| compound | space group | system | functional | remark | result | expt. |
|---|---|---|---|---|---|---|
| Mg<sub>2</sub>Ru<sub>3</sub>O<sub>8</sub> | No. 12 | - | HSE | - | highest spin moment of any atom 1.361 μB | - |
| Tl<sub>2</sub>RhF<sub>6</sub> | No. 225 | under uniaxial strain of -2% in the [110] direction | HSE | - | highest spin moment of any atom 0.764 μB | - |
| BaSrCoPb3 | Fddd | - | GGA-PBE | - | highest spin moment of any atom 1.420 μB | - |
| AmOCl | No. 129 | under uniaxial strain of +1.5% in the [110] direction | r²SCAN | - | highest spin moment of any atom 6.010 μB | - |
| Mn<sub>6</sub>Te<sub>5</sub>S | No. 146 | under uniaxial strain of +0.8% in the [11-20] direction | DFT-LDA | - | highest spin moment of any atom 4.239 μB | - |
| Ba<sub>3</sub>NiO<sub>4</sub> | No. 167 | - | GAM | - | highest spin moment of any atom 1.268 μB | - |
| Sr3Fe3Si2NbO14 | P321 | spins parallel | PBEsol+U | doubtful: differences from other cells or methods may come from unequal k-meshes, smearings or other settings | highest spin moment of any atom 3.739 μB | Sr3Fe3Si2NbO14 (P321): ordered moment = 3.87 μB (for Fe, 1.8 K, neutron powder diffraction) |
| Li<sub>2</sub>BaCrO<sub>4</sub> | No. 121 | moments alternating up-down-up-down | HSE | - | highest spin moment of any atom 1.865 μB; magnetic energy difference ΔE vs. the FM-start calculation -0.442 meV per Cr atom | - |
| FePdSe<sub>4</sub> | No. 12 | ↑↑↓ | r2SCAN+rVV10 | - | highest spin moment of any atom 2.539 μB | - |
| CaCu<sub>3</sub>O<sub>4</sub> | No. 65 | under uniaxial strain of -1.5% in the [010] direction | HSE | doubtful | highest spin moment of any atom 0.648 μB | - |
| defect chalcopyrite MnGa<sub>2</sub>Se<sub>4</sub> | - | moments alternating up-down-up-down | r²SCAN | - | highest spin moment of any atom 4.232 μB; energy relative to the ferromagnetically initialized state -6.045 meV per Mn atom | MnGa2Se4 (I-4): ordered moment = 4.8 μB (for Mn, neutron powder diffraction at 4.2 and 3 K) |
| CdLa<sub>2</sub>MnO<sub>6</sub> | No. 146 | 57% unlike-species pairs, R3 ordering | HISS | - | highest spin moment of any atom 2.814 μB | - |